Calculated properties

Formula, Symmetry, System, experiment, Functional, Remark, Ionization potential [eV]
In2SiS3, P-1, "sheet, 2 layers", -, DFT (LDA), -, 4.92
(010)-oriented Ga₂AlAs₃ surface, "Cc, monoclinic", 6.9 Å slab, -, hybrid DFT (HSE06), -, 5.55
(100)-oriented K₂NaNbO₄ surface, "I4̄, tetragonal", 14.3 Å slab, -, hybrid DFT (HSE06), -, 6.53
Cd2ZnS2Te, Imm2, "(010) surface, 4.2 Å film", -, SG4, -, 4.87
(001)-oriented LiPoO₂Br surface, "P2₁/m, monoclinic", 14.3 Å slab, -, SG4, -, 5.65
(100)-oriented Ca₂CuFeO₃Se surface, "P4/nmm, tetragonal", 9.5 Å slab, -, hybrid DFT (HSE06), -, 3.41
(112̄0)-oriented LiBa₂CuP₂ surface, "P6̄m2, hexagonal", 4.3 Å slab, -, DFT-PBEsol, -, 2.17
AsSeCl, P63mc, "sheet, 2 layers", -, rVV10, doubtful, 7.12
Li2HfCl6, -, "Se substituting for Cl in a sheet, 1 in 24", -, DFT (r2SCAN), -, 6.99
MnTa2F12, -, "neutral F vacancy (site 6 of 6) in a sheet, 30-atom cell", -, r²SCAN+rVV10, -, 5.77
LaLuO3, P63/mmc, "(11-20) surface, 7.6 Å film", -, TM, -, 4.39
palladium sulfide (PdS), "P4₂/mmc, tetragonal", "(101) facet, 12.1 Å slab", -, DFT (r2SCAN), -, 5.70
(112̄0)-oriented ZrPd₂O₆ surface, "P3̄1m, trigonal", 7.6 Å slab, -, r²SCAN+D3(BJ), -, 6.76
(100)-oriented BaZrWN₄ surface, "P2₁/m, monoclinic", 10.9 Å slab, -, mTASK, -, 4.40
SrMg2F6, P-31m, "(10-11) surface, 13.6 Å film", -, HSE12, -, 10.07
MgSnGe₂O₆, "R3, rhombohedral", "sheet, 1 ML", -, vdW-DF2, doubtful, 6.09
BaSbSe₂F, "P2₁/c, monoclinic", "sheet, 1 ML", -, rVV10, -, 5.72
(100)-oriented SnGe₃ surface, "C2, monoclinic", H-terminated 16.7 Å slab, -, DFT (r2SCAN), -, 4.42
HfPt₃Se₈, "C2/m, monoclinic", "sheet, number of layers: 2", -, r²SCAN+D3(BJ), -, 5.50
germanium selenide (GeSe), "R3̄m, rhombohedral", "sheet, number of layers: 4", "GeSe (orthorhombic (GeS-type, Pnma)): ionisation energy 5.47 eV (photoemission)", r²SCAN+rVV10, -, 4.49
(010)-oriented Cd₅Se₃Te₂ surface, "R3m, rhombohedral", 8.8 Å slab, -, HISS, -, 6.31
silver metaborate (AgBO₂), "I4̄2d, tetragonal", "(110) facet, 11.5 Å slab", -, DFT-PBEsol, -, 5.82
(112̄0)-oriented SrCeN₂ surface, "R3̄m, rhombohedral", 10.8 Å slab, -, DFT (r2SCAN), -, 2.47
(112̄0)-oriented RbScGeBr₆ surface, "P312, trigonal", 7.0 Å slab, -, hybrid DFT (HSE06), -, 7.14